DFT-PBEsol gives Ni2OCl2 [I41/amd] a density of states within about 0.2 eV of the Fermi level of 0.416 states/eV per atom. DFT-PBEsol predicts that the indium zinc nitride In2ZnN [Cmcm] has a density of states within about 0.2 eV of the Fermi level of 0.211 states/eV per atom. DFT (LDA) gives CdGa2SiO6 [P-6m2] (on the lattice of ZnGa2SiO6) a density of states within about 0.2 eV of the Fermi level of 0.077 states/eV per atom. WC gives intermetallic Ag2Al [Cmmm] a density of states within about 0.2 eV of the Fermi level of 0.264 states/eV per atom. HISS predicts that intermetallic Mn3Sn [P6_3/mmc] (shear strain of +3.6% between the [0001] and [1-100] directions) has a density of states within about 0.2 eV of the Fermi level of 0.402 states/eV per atom, a spin polarisation near the Fermi level of -38.54 % and a largest spin moment on one atom of 3.778 μB. Experiment gives unstrained Mn3Sn (P63/mmc) an ordered moment of 3 μB (for Mn, by neutron diffraction). DFT (r2SCAN) predicts that Hf3WCo2Ge3 [Amm2] has a density of states within about 0.2 eV of the Fermi level of 0.504 states/eV per atom. DFT (r2SCAN) predicts that intermetallic Nb3Pd [Pm-3n] has a density of states within about 0.2 eV of the Fermi level of 1.116 states/eV per atom, a shear modulus (Hill average) of 75.93 GPa, a Young's modulus (Hill average) of 201.6 GPa, an elastic constant C11 of 355.6 GPa, an elastic constant C12 of 114.8 GPa and an elastic constant C44 of 55.28 GPa. DFT (r2SCAN) gives intermetallic PtCo3Ni [R3m] a density of states within about 0.2 eV of the Fermi level of 0.949 states/eV per atom, a spin polarisation near the Fermi level of -71.21 % and a largest spin moment on one atom of 1.958 μB. DFT (r2SCAN) gives intermetallic TaV3Pd4 [Pmm2] a density of states within about 0.2 eV of the Fermi level of 0.809 states/eV per atom. hybrid DFT (HSE06) gives MgAuP [P63/mmc] (at 4 GPa) a density of states within about 0.2 eV of the Fermi level of 0.067 states/eV per atom. DFT (r2SCAN) gives orthorhombic RuB2 a density of states within about 0.2 eV of the Fermi level of 0.195 states/eV per atom. DFT (r2SCAN) predicts that the molybdenum iron iridium germanide MoFeIrGe [F-43m] (remark: not the ground state) has a density of states within about 0.2 eV of the Fermi level of 0.713 states/eV per atom, a mean Fermi velocity of 2.629 10⁵ m/s, a spin polarisation near the Fermi level of 64.46 %, a shear modulus (Hill average) of 82.87 GPa, a Young's modulus (Hill average) of 222.6 GPa and an elastic constant C11 of 329.8 GPa. rVV10 gives intermetallic Co5CuAl4 [P4/mmm] (pressure: 2.5 GPa) a density of states within about 0.2 eV of the Fermi level of 0.681 states/eV per atom, a spin polarisation near the Fermi level of -33.83 % and a largest spin moment on one atom of 0.383 μB. DFT (LDA) predicts that Ba3Mg3In2Ga [P-62m] (remark: doubtful) has a density of states within about 0.2 eV of the Fermi level of 0.823 states/eV per atom. DFT (r2SCAN) gives the iron tin silicide Fe6SnSi [P4/mmm] (AFM, alternating (100) planes) a density of states within about 0.2 eV of the Fermi level of 0.673 states/eV per atom, a spin polarisation near the Fermi level of 3.48 % and a largest spin moment on one atom of 2.918 μB. hybrid DFT (HSE06) predicts that intermetallic MgScBi [P4/nmm] has a density of states within about 0.2 eV of the Fermi level of 0.413 states/eV per atom. hybrid DFT (HSE06) gives the magnesium nickel arsenide Mg2Ni3As [R-3m] a density of states within about 0.2 eV of the Fermi level of 0.357 states/eV per atom. DFT-PBEsol gives InAl3N3Sb [Cm] a density of states within about 0.2 eV of the Fermi level of 0.214 states/eV per atom. hybrid DFT (HSE06) gives intermetallic CoMn7 [Fm-3m] (remark: not the ground state; doubtful) a density of states within about 0.2 eV of the Fermi level of 0.759 states/eV per atom, a shear modulus (Hill average) of 156.3 GPa, a Young's modulus (Hill average) of 400.8 GPa, an elastic constant C11 of 422.3 GPa, an elastic constant C12 of 247.9 GPa and an elastic constant C44 of 230.9 GPa. HISS+SOC gives Ba3GeAlSn2 [Imm2] a density of states within about 0.2 eV of the Fermi level of 0.445 states/eV per atom. hybrid DFT (HSE06) gives the titanium molybdenum tantalum carbide TiMoTaC3 [P3m1] (pressure: 8 GPa) a density of states within about 0.2 eV of the Fermi level of 0.247 states/eV per atom. hybrid DFT (HSE06) predicts that intermetallic RuCoCuAl [P4mm] (shear strain of +1.5% between the [001] and [110] directions) (remark: doubtful: the cells may be in different spin or electronic states, so their differences needn't come from the stated change) has a density of states within about 0.2 eV of the Fermi level of 0.359 states/eV per atom, a spin polarisation near the Fermi level of -45.20 % and a largest spin moment on one atom of 1.750 μB. DFT (r2SCAN) gives intermetallic MoWRh2Co4 [Amm2] a density of states within about 0.2 eV of the Fermi level of 0.570 states/eV per atom, a spin polarisation near the Fermi level of 14.98 % and a largest spin moment on one atom of 1.311 μB. r2SCAN-L predicts that the iron indium silicide Fe2InSi [P4/mmm] (using the Fe2AlSi cell parameters) has a density of states within about 0.2 eV of the Fermi level of 0.765 states/eV per atom, a mean Fermi velocity of 2.554 10⁵ m/s, a spin polarisation near the Fermi level of -47.94 % and a largest spin moment on one atom of 0.180 μB.